When pyrochlore Ti2Y2O7 (gap: HSE06, wavelength: 589, thickness: 500) is calculated with r2SCAN with independent particles and HSE06's gap, at long wavelengths, the long-wavelength refractive index (IPA) is 2.18 and the static birefringence Δn (IPA) is 0.000. When Ti2Y2O7 (Fd-3m) is measured, the refractive index is 2.34 (quoted bulk value).
We ran r2SCAN with independent particles and HSE06's gap, at long wavelengths on trirutile MgSb2O6 (gap: HSE06, wavelength: 589, thickness: 500) and found that its long-wavelength refractive index (IPA) is 1.88 and its static birefringence Δn (IPA) is 0.079. As measured, it has a refractive index of 1.885 (bystromite, at 589 nm).
When chalcopyrite MgSiP2 (gap: HSE06, wavelength: 589, thickness: 500) is calculated with r2SCAN with independent particles and HSE06's gap, at long wavelengths, the long-wavelength refractive index (IPA) is 2.77 and the static birefringence Δn (IPA) is 0.025.
When ordered Mg0.2Cd0.8Se in I-4 (gap: HSE06, wavelength: 589, thickness: 500) is calculated with r2SCAN with independent particles and HSE06's gap, at long wavelengths, the long-wavelength refractive index (IPA) is 2.38 and the static birefringence Δn (IPA) is 0.001.
We ran r2SCAN+rVV10 with independent particles and HSE06's gap, at long wavelengths on SnK2P2 in Ibam (gap: HSE06, wavelength: 589, thickness: 500) and found that its long-wavelength refractive index (IPA) is 2.41 and its static birefringence Δn (IPA) is 0.301.
When Sr3(BO3)P in P63/mmc (gap: HSE06, wavelength: 589, thickness: 500) is calculated with r2SCAN with independent particles and HSE06's gap, at long wavelengths, the long-wavelength refractive index (IPA) is 2.10 and the static birefringence Δn (IPA) is 0.073.
When CaSrGe in Pnma (gap: HSE06, wavelength: 589, thickness: 500) is calculated with r2SCAN with independent particles and HSE06's gap, at long wavelengths, the long-wavelength refractive index (IPA) is 3.54 and the static birefringence Δn (IPA) is 0.022.
We ran r2SCAN+U with independent particles and HSE06's gap, at long wavelengths on YCrB2O6 in R-3 (gap: HSE06, wavelength: 589, thickness: 500) and found that its long-wavelength refractive index (IPA) is 1.84 and its static birefringence Δn (IPA) is 0.076.
When ZnGa2SiAs4 in I-42m (gap: HSE06, wavelength: 589, thickness: 500) is calculated with r2SCAN with independent particles and HSE06's gap, at long wavelengths, the long-wavelength refractive index (IPA) is 3.23 and the static birefringence Δn (IPA) is 0.015.
When TlCu7P16 in P1 (gap: HSE06, wavelength: 589, thickness: 500) is calculated with r2SCAN with independent particles and HSE06's gap, at long wavelengths, the long-wavelength refractive index (IPA) is 3.87 and the static birefringence Δn (IPA) is 0.295.
We ran r2SCAN with independent particles and HSE06's gap, at long wavelengths on Ca2SiSe4 in Pnma (gap: HSE06, wavelength: 589, thickness: 500) and found that its long-wavelength refractive index (IPA) is 2.19 and its static birefringence Δn (IPA) is 0.050.